Q: What does PBE0 give for Sc7In8NbF48 [R-3]?
A: The heat of formation is -3.4 eV/atom.

As measured, ZrFe2 (Fd-3m) has a bulk modulus of 148.2 GPa (longitudinal and transverse sound velocities).
Q: What does r²SCAN give for C36 ZrFe2 [P63/mmc]?
A: The bulk modulus is 135 GPa.

Q: What does r²SCAN+rVV10 give for tetragonal Ba4Bi2O [I4mm, tetragonal]?
A: The bulk modulus is 34 GPa.

Task: estimate the the study of doping limits (r²SCAN+rVV10, against HSE06's band edges) result for Cu2GeTeS2 [Imm2].
Answer: n-type doping limit below the conduction band minimum 0.22 eV and E_pin(p-type) − E_VBM -0.54 eV

Task: estimate the HSE06 result for pyrochlore praseodymium stannate (remark: 4f levels left out).
Answer: computed lowest direct bandgap 4.39 eV

Q: What does r²SCAN+rVV10 give for the (121) facet of tetragonal BeCdGe2As4 [I-4, tetragonal]?
A: The surface formation energy is 0.8 J m-2.

Q: What does r²SCAN give for hexagonal RbYTe2 [P6_3/mmc, hexagonal]?
A: The bulk modulus is 30 GPa.

Q: What does HSE06 give for trigonal Sr7LaBi16O48 [P-31m, trigonal]?
A: The crystallographic density Dx is 7.05 g cm⁻³.